LaAuGe in P-6m2 / DFT-PBEsol / mean atomic volume 23.3 Å³/atom; vs measured: LaAuGe (P63mc): volume = 23.45 Å³/atom (diffraction)